Q: What does PET-MAD-S 1.6+D3(BJ) (machine-learned potential) give for CdAt2 (space group No. 166) (at 1.5 GPa) (remark: without LO-TO splitting)?
A: The maximum zone-center phonon frequency (no LO-TO splitting) is 134 cm^-1.

Q: What does PBEsol give for Pd2AlSn3 (space group No. 224) (remark: doubtful)?
A: The electronic DOS in a window of about ±0.4 eV centered on the Fermi energy is 0.388 states/eV per atom and the PdAl2–PdSn2 mixing energy (Fm-3m endmembers as reference) is 28.26 meV per atom.

Task: estimate the PBEsol result for Y6NbO12 (space group No. 148).
Answer: frequency of the lowest Γ-point optical mode (negative values denote imaginary frequencies) 119.6 cm^-1

Q: What does HSE06 give for Cd3In3P3Se2S (space group No. 8) (at 0.5 GPa)?
A: The calculated Eg^dir is 1.460 eV.

As measured, MnGa2Se4 (I-4) has a highest zone-centre phonon of 255.3 cm⁻¹ (single crystal, 295 K, polarised Raman).
Q: What does r2SCAN give for manganese gallium selenide (space group No. 82) (remark: without LO-TO splitting)?
A: The maximum zone-center phonon frequency (no LO-TO splitting) is 247 cm^-1.

Q: What does MACE-MPA-0 (machine-learned potential) give for Hf2NbC3 (space group No. 164) (+1.6% [0001] uniaxial strain)?
A: The average volume per atom is 12.2 Å^3/atom.

Q: What does r2SCAN give for ZrZnPb2 (space group No. 123) (at 1.5 GPa) (remark: doubtful)?
A: The average Fermi velocity is 6.326 10⁵ m/s.

Q: What does LDA give for Pb4Cd2S3Se3 (space group No. 12) (+0.75% [010] uniaxial strain)?
A: The strain energy per atom is 0.315 meV per atom and the σ (uniaxial, tension positive) is 0.557 GPa.

Task: estimate the r2SCAN result for Al2AsSb (space group No. 122) ((001) in-plane biaxial strain of +1.2%) (remark: without LO-TO splitting).
Answer: maximum zone-center phonon frequency (no LO-TO splitting) 360 cm^-1

Task: estimate the r2SCAN result for SrPdZn (space group P-6m2).
Answer: E_form -0.57 eV/atom

Q: What does HSE06 give for Au3Pd (space group No. 194) (lattice fixed to that of Au3Cu)?
A: The calculated E_gap is 0.00 eV.

Task: estimate the LDA result for 3R-molybdenum diselenide (+1.5% [1-100] uniaxial strain).
Answer: average volume per atom 19.8 Å^3/atom

Q: What does HISS+SOC give for Cd3InGa2Sb3S3 (space group Cm)?
A: The calculated E_gap is 0.77 eV.

Q: What does PBEsol give for HfZrB4 (space group P6/mmm) (remark: without LO-TO splitting)?
A: The maximum zone-center phonon frequency (no LO-TO splitting) is 812 cm^-1.

Q: What does PBEsol+D3(BJ) give for Ag2SnGeTe4 (space group No. 42) (remark: doubtful: it includes the strain energy of another functional's geometry)?
A: The E_form is 0.08 eV/atom.

Q: What does PBEsol give for BaSr2CaZn (space group No. 123) (remark: doubtful)?
A: The ħω_p (directional average) is 2.265 eV and the ⟨ρλ⟩ (orientational average) is 27.52 10⁻¹⁶ Ω m².